{"formula": "CsSmSe2", "sg": "R-3m", "xc": "HSE06", "magnetization M [μ_B/atom]": 1.25}
{"formula": "CrCoB", "sg": "Fmmm", "case": "(110) surface, 7.1 Å film", "xc": "r2SCAN", "remark": "doubtful", "magnetization M [μ_B/atom]": 0.65}
{"formula": "Rb2NaMnO4", "sg": "P21/m", "case": "(010) surface, 14.9 Å film", "xc": "PBEsol", "magnetization M [μ_B/atom]": 0.25}
{"formula": "B20 CrGe", "sg": "P213", "case": "(001) surface, 9.4 Å film", "xc": "LDA", "remark": "doubtful", "magnetization M [μ_B/atom]": 0.28}
{"formula": "VAu5", "sg": "P2/m", "xc": "r2SCAN", "magnetization M [μ_B/atom]": 0.48}
{"formula": "NiMg2Br6", "sg": "C2/m", "xc": "r2SCAN+D3(BJ)", "magnetization M [μ_B/atom]": 0.22}
{"formula": "tetrataenite (FeNi)", "xc": "PBEsol", "magnetization M [μ_B/atom]": 1.59, "experiment": "Fe0.5Ni0.5 (alloy, Fm-3m): saturation moment per atom 1.69 μB (experimental value quoted from Swartzendruber et al.)"}
{"formula": "CdI2-type VBr2", "sg": "P-3m1", "xc": "rVV10", "remark": "not the ground state", "magnetization M [μ_B/atom]": 1.00}
{"formula": "Cu4Pt5Co", "sg": "P4/mmm", "xc": "PBEsol", "magnetization M [μ_B/atom]": 0.27}
{"formula": "Cs2AgFeCl6", "sg": "Fm-3m", "xc": "EV93", "remark": "not the ground state", "magnetization M [μ_B/atom]": 0.50}
{"formula": "(11-20) CrZnLa2O6 surface", "sg": "R-3", "case": "film thickness 8.3 Å", "xc": "HSE06", "magnetization M [μ_B/atom]": 0.20}
{"formula": "CrNbC2", "sg": "P4/mmm", "xc": "PBEsol+SOC", "magnetization M [μ_B/atom]": 0.43}
{"formula": "(001) yttrium nickelate surface", "sg": "Pnma", "case": "film thickness 5.1 Å", "xc": "PBEsol", "magnetization M [μ_B/atom]": 0.20}
{"formula": "Hf2Co6B", "sg": "Fm-3m", "case": "(111) surface, 8.6 Å film", "xc": "PBEsol", "magnetization M [μ_B/atom]": 0.38}
{"formula": "Al2TbGe2", "sg": "P-3m1", "xc": "HSE06", "magnetization M [μ_B/atom]": 1.15}
{"formula": "Co3Pd", "sg": "I4/mmm", "case": "(100) surface, 7.2 Å film", "xc": "LDA", "magnetization M [μ_B/atom]": 1.45}
{"formula": "TiCrMnAl", "sg": "F-43m", "xc": "PBEsol", "magnetization M [μ_B/atom]": 0.93}
{"formula": "Rh5CoAl4", "case": "(110) film, about 8 Å thick, with Ni for the outermost Al", "xc": "PBEsol", "magnetization M [μ_B/atom]": 0.45}
{"formula": "Ti5CrRh4", "sg": "P4/mmm", "case": "(110) surface, 8.4 Å film", "xc": "PBEsol", "magnetization M [μ_B/atom]": 0.14}
{"formula": "Pd6CoSb", "sg": "P4/mmm", "xc": "PBEsol", "magnetization M [μ_B/atom]": 0.40}
{"formula": "(110) FeRu2Nb surface", "sg": "P4/mmm", "case": "film thickness 6.6 Å", "xc": "r2SCAN", "magnetization M [μ_B/atom]": 1.04}
{"formula": "(110) NiPt4 surface", "sg": "I4/m", "case": "film thickness 8.6 Å", "xc": "HSE06", "magnetization M [μ_B/atom]": 0.62}
{"formula": "Cu3NiCo", "sg": "Cm", "xc": "r2SCAN", "magnetization M [μ_B/atom]": 0.42}
{"formula": "NiCoSrP2", "sg": "I-4m2", "xc": "HSEsol", "magnetization M [μ_B/atom]": 0.37}